Crystal	Space group	Case	Method	Energy of formation [eV per atom]	measured
NbCu₄Al₈	I4/mmm	-	r2SCAN	-0.19	-
M-type LuTaO₄	C2/c	-	r2SCAN	-3.52	-
Cs₂LiScBr₆	P6₃mc	-	r2SCAN+rVV10	-2.03	-
MgGaAlTe4	I-4	-	r2SCAN+rVV10	-0.63	-
AcOBr	P4/nmm	-	r2SCAN+rVV10	-3.35	-
BaAuSn	Pnma	-	PBE	-0.70	-
alpha-TiNBr	Pmmn	-	r2SCAN+rVV10	-1.64	-
AcPtGa	P6̄2m	-	r2SCAN	-1.02	-
YInF₆	R3̄	-	r2SCAN+rVV10	-3.61	-
ScMg₂	P6₃/mmc	-	r2SCAN	0.04	-
Au₂ScGaO₄	P2/m	-	r2SCAN+rVV10	-1.88	-
CsScRh₅As₂	P4/mmm	-	PBE	-0.55	-
Sc₂SnSe₄	Pnma	-	r2SCAN+rVV10	-1.52	-
Re2Pd2Ag	I4/mmm	-	r2SCAN	0.04	-
Li2ZrF6	P-31m	-	r2SCAN	-3.69	-
Cu2TiSn	P63/mmc	-	r2SCAN	-0.12	-
LiMgPd	Amm2	treated as non-magnetic	r2SCAN	-0.47	-
Pd₂ZrTe₄	P3̄m1	-	r2SCAN+rVV10	-0.55	-
Rh2As	Fm-3m	-	r2SCAN	-0.53	-
LiYF4	I41/a	-	r2SCAN	-4.06	-
Li₃GaGeO₅	C2/m	-	r2SCAN	-2.14	-
LaNbO₄	I4₁/amd	-	r2SCAN	-3.35	-
Li₂PbZnO₄	I4̄m2	-	r2SCAN+rVV10	-1.61	-
geikielite (MgTiO3)	R-3	-	r2SCAN	-3.24	formation enthalpy -1572 kJ/mol, or -3.258 eV/atom (powder, 298 K, quoted from thermochemical tables)